- ordered In0.5Al0.5P in P-4m2, No. 115: PBE harmonic mean of the directional hole effective masses 0.259 m0
- Li3Sb in Fm-3m, +3.6% shear strain between [001] and [110]: PBEsol+D3(BJ) harmonic mean of the directional hole effective masses 0.278 m0, E_strained − E_unstrained 3.895 meV atom⁻¹, shear stress 2.173 GPa
- BN (boron nitride) in F-43m, No. 216: PBEsol harmonic mean of the directional hole effective masses 0.518 m0
- K3P (potassium phosphide) in Fm-3m, No. 225: WC (remark: doubtful) harmonic mean of the directional hole effective masses 1.133 m0
- InGaAlN3 in P3m1: LDA (remark: doubtful) harmonic mean of the directional hole effective masses 0.402 m0
- diamond (carbon), ε_biax = +2% in the (001) plane, all other strains zero: PBE harmonic mean of the directional hole effective masses 0.337 m0, E_strained − E_unstrained 16.06 meV atom⁻¹, average in-plane stress (tensile positive) 21.59 GPa [observed: unstrained C (diamond, Fd-3m): hole mass = 0.75 m_e (Hall effective mass)]
- zinc-blende ZnSe, uniaxial [001] strain of +2%, laterally clamped: LDA harmonic mean of the directional hole effective masses 0.190 m0 [observed: unstrained ZnSe (zincblende, F-43m): hole mass = 0.6 m_e (300 K)]
- Cd3S2Se in I-4m2, No. 119: mBJ harmonic mean of the directional hole effective masses 0.515 m0
- ordered Mg0.5Zn0.5Se in P3m1, No. 156: revTPSS harmonic mean of the directional hole effective masses 0.370 m0
- MgPbSeTe in R3m, No. 160: PBEsol harmonic mean of the directional hole effective masses 0.274 m0
- ScY2GaN4 in R-3m: PBE harmonic mean of the directional hole effective masses 0.573 m0
- anatase TiO2 in I41/amd, at 2.5 GPa: PBEsol harmonic mean of the directional hole effective masses 1.383 m0, Hill-averaged shear modulus GH 58.03 GPa, modulus of elasticity (Hill average) 158.6 GPa, elastic constant C11 381.9 GPa, elastic constant C12 159.6 GPa [observed: TiO2 (P42/mnm) at ambient pressure: Young's modulus = 284.2 GPa (density 4250 kg/m3, read from graph); TiO2 (anatase, I41/amd) at ambient pressure: hole mass = 0.8 m_e (298 K); TiO2 (phase not stated) at ambient pressure: shear modulus = 110 GPa (typical, dense ceramic)]
- cubic boron arsenide, ε_biax = +3% in the (001) plane, all other strains zero: PBE harmonic mean of the directional hole effective masses 0.215 m0, E_strained − E_unstrained 23.17 meV atom⁻¹, average in-plane stress (tensile positive) 8.754 GPa
- zinc-blende cadmium telluride, +1.5% isotropic strain within the (001) plane: LDA harmonic mean of the directional hole effective masses 0.119 m0, E_strained − E_unstrained 1.868 meV atom⁻¹, average in-plane stress (tensile positive) 0.647 GPa [observed: unstrained CdTe (F-43m): hole mass = 0.72 mₑ (of the heavy hole)]
- YInSc2N4 in Cmmm, No. 65: r2SCAN (remark: doubtful) harmonic mean of the directional hole effective masses 0.473 m0
- ZnTe (zinc telluride) in F-43m, No. 216: PBE+D3(BJ) harmonic mean of the directional hole effective masses 0.185 m0 [observed: hole mass = 0.65 m_e (298 K)]
- MgGeO2 in R-3m, No. 166: r2SCAN harmonic mean of the directional hole effective masses 0.538 m0
- rock-salt calcium sulphide in Fm-3m, No. 225: rSCAN harmonic mean of the directional hole effective masses 0.514 m0
- SrCAs2 in R-3m, No. 166: GLLB-SC harmonic mean of the directional hole effective masses 0.307 m0
- cubic indium(III) phosphide in F-43m, No. 216, ε_[111] = -1.2%, uniaxial: mBJ harmonic mean of the directional hole effective masses 0.254 m0 [observed: unstrained InP (F-43m): hole mass = 0.4 m_e (298 K)]
- KO3Br in R3m, +1.2% biaxial strain in the (0001) plane: r2SCAN (remark: doubtful) harmonic mean of the directional hole effective masses 1.871 m0
- rock-salt strontia in Fm-3m, No. 225, ε_biax = +2.25% in the (001) plane, all other strains zero: GLLB-SC (remark: doubtful) harmonic mean of the directional hole effective masses 1.206 m0
- otavite (cadmium carbonate) in R-3c, No. 167: GLLB-SC harmonic mean of the directional hole effective masses 1.651 m0
- CaMgS2 in P4/mmm: r2SCAN harmonic mean of the directional hole effective masses 0.494 m0, ΔE_mix vs. Fm-3m CaS and Fm-3m MgS 86.39 meV atom⁻¹
- rock-salt BaS in Fm-3m, +1.5% biaxial strain in the (111) plane: PBEsol harmonic mean of the directional hole effective masses 0.568 m0, Hill-averaged shear modulus GH 25.33 GPa, modulus of elasticity (Hill average) 63.62 GPa, E_strained − E_unstrained 3.005 meV atom⁻¹, average in-plane stress (tensile positive) 1.040 GPa
- layered LCO in R-3m, No. 166, under an applied pressure of 15 GPa: r2SCAN (remark: doubtful) harmonic mean of the directional hole effective masses 3.120 m0
- ordered ZnS0.5Te0.5 in P-4m2, No. 115: TASK harmonic mean of the directional hole effective masses 0.329 m0
- Au3CsSe2 in P-3m1, No. 164: SCAN harmonic mean of the directional hole effective masses 0.562 m0
- tetragonal magnesium fluoride, under an applied pressure of 2 GPa: PBE harmonic mean of the directional hole effective masses 3.040 m0
- perovskite potassium trifluorozincate in Pm-3m, No. 221: r2SCAN (remark: doubtful) harmonic mean of the directional hole effective masses 1.173 m0
- ferroelectric LN in R3c, No. 161, under an applied pressure of 16 GPa: AM05 (remark: doubtful) harmonic mean of the directional hole effective masses 1.549 m0
- ordered Sc0.5In0.5N in R3m, No. 160: r2SCAN+rVV10 harmonic mean of the directional hole effective masses 0.920 m0